* CdPbTe2 [R-3m, #166], (11-20) surface, 9.0-Å-thick slab: DFT (PBE) IP 4.8 eV
* AlN [Fm-3m], (001) surface, 18.2 Å film: r2SCAN meta-GGA avg. NN distance rNN 2.011 Å, vertical distance between the film's topmost and bottommost nuclei 16.23 Å, min. internuclear distance 1.992 Å
* Mg3Pb2SnSe6 [C2/m, #12], (010) surface, 6.2-Å-thick slab: DFT (PBEsol) (remark: doubtful: it includes the strain energy of another functional's geometry) γ_surf 0.6 J m-2
* tetragonal hafnium oxide, (100) surface, 3.6-Å-thick slab: r2SCAN meta-GGA conduction band minimum below the vacuum level 2.0 eV [measured: HfO2 (phase not stated): electron affinity 2.7 eV]
* BeK4PAs [R3m, #160], neutral antisite P on the Be sublattice, supercell of 28 atoms: PBE+D3 (remark: doubtful) calculated maximum gap around the Fermi energy 0.620 eV
* ZnO (zinc oxide) [Imm2, #44], neutral O self-interstitial, biaxially strained by -4.5% in the (110) plane, supercell of 32 atoms, oxygen-rich: DFT (PBE) (remark: doubtful: it includes the strain energy of another functional's geometry) defect formation enthalpy ΔHf 2.6 eV
* Ti2NP [R-3m, #166], substitutional Se on the P site, with 25% selenium: DFT (PBE) unit-cell edge length a 3.200 Å, unit cell dimension c 17.08 Å, average distance from the dopant site to its 6 nearest neighbors 2.597 Å, ΔV/V (per-atom volumes) 1.984 %
* CdSiBi2 [I-42d, #122], (110) surface, 9.2-Å-thick slab: r2SCAN meta-GGA conduction band minimum below the vacuum level 4.2 eV
* Sr2HfZrO6 [I4/m], (100) surface, 5.7 Å film: HSE06@PBE calculated min. direct gap 5.302 eV
* Ge3SnSi2N8 [Pm, #6]: DFT (PBEsol) relative permittivity εr (electronic contribution, averaged over directions) 5.083
* Ga2NP [R3m, #160], (11-20) surface, 3.5-Å-thick slab: optB88-vdW (remark: doubtful: it includes the strain energy of another functional's geometry) γ_surf 0.6 J m-2
* Ga2AlP2Sb [I-4m2], (100) surface, 4.1 Å film: DFT (PBEsol) conduction band minimum below the vacuum level 3.8 eV
* Bi2MnTe4 [R-3m, #166], ultrathin sheet, 2-layer stack: vdW-DF-cx cleavage energy 0.3 J m-2
* trigonal lithium niobate, (11-20) surface, 5.1-Å-thick slab: DFT (PBEsol) γ_surf 0.9 J m-2
* theta-Al2O3 [C2/m], (001) surface, 21.9 Å film: DFT (PBE) conduction band minimum below the vacuum level 3.7 eV [measured: Al2O3 (phase not stated): electron affinity 1 eV]
* Hf2PbCaO6 [Pmm2, #25]: DFT (PBEsol) formation energy -3.0 eV atom⁻¹
* Ta2VC3 [P-3m1], neutral H interstitial, 24-atom cell, from the pure elements: SevenNet-l3i5 (machine-learned potential) defect formation enthalpy ΔHf 1.1 eV
* Mo2W2Se7Te [P3m1, #156], neutral antisite Se on the Mo sublattice (next to 6 Se), supercell of 36 atoms: PBE+D3(BJ) avg. 1NN radial relaxation around the defect (+ outward, − inward) 0.151 Å, greatest distance moved by any host atom 0.206 Å
* RuNiCoSi6 [Imm2, #44]: DFT (PBE) (remark: doubtful: it includes the strain energy of another functional's geometry) formation energy -0.3 eV atom⁻¹
* SnMg4Si3N8 [C2, #5]: HSE06@PBE calculated maximum gap around the Fermi energy 4.074 eV, calculated occupied-unoccupied gap 4.074 eV
* Au2Sc, (001)-oriented film, slab thickness of about 13 Å: LDA (VWN) density of states within about 0.2 eV of the Fermi energy 0.659 states/eV per atom
* AgMo2KC2 [P-6m2, #187], (11-20) surface, 4.7-Å-thick slab: DFT (PBEsol) E_vac − EF 3.2 eV
* Co3LiNa2O6 [C2/m, #12], (100) surface, 12.6-Å-thick slab: PET-OMAD-S (machine-learned potential) γ_surf 0.9 J m-2
* HfCo2 [Fd-3m], Fe substituting for Co, 1 in 16: r2SCAN meta-GGA (remark: doubtful) spin polarization near the Fermi level -28.90 %, M_tot per cell 16.5 Bohr magnetons, largest local spin magnetic moment μ_spin 2.299 Bohr magnetons
* alpha-GeTe [R3m], (11-20) surface, 8.3 Å film: DFT (PBEsol) IP 4.6 eV
* GaAl5In2O12 [P1, #1]: HSE06@PBE calculated Eg 4.6 eV
* BaNCSCl [P21/m], (010) surface, 9.1 Å film: r2SCAN meta-GGA IP 5.9 eV
* NbTi2N3 [Pmmm, #47], substitutional C on the N site (site 3 of 4), with 16.7% carbon: WC density of states within about 0.4 eV of the Fermi energy 0.422 states/eV per atom
* Zr2HfS6, ultrathin sheet: PW91 maximum zone-centre vibrational frequency of the computational cell 331.1 1/cm
* CdZnSSe [P3m1], (11-20) surface, 8.2 Å film: HSE06@PBE calculated Eg 2.7 eV [measured: Cd0.5Zn0.5S0.5Se0.5 (wurtzite, P63mc): band gap 2.45 eV (film, 300 K, optical transmission)]
* In4GaP5 [Imm2]: DFT (PBEsol) (remark: without LO-TO splitting) highest optical phonon frequency at Γ 350 1/cm
* Ga2O3 (gallium oxide), (0001)-oriented film, ~9 Å thick, outermost Ga replaced by Y: DFT (PBE) conduction band minimum below the vacuum level 1.1 eV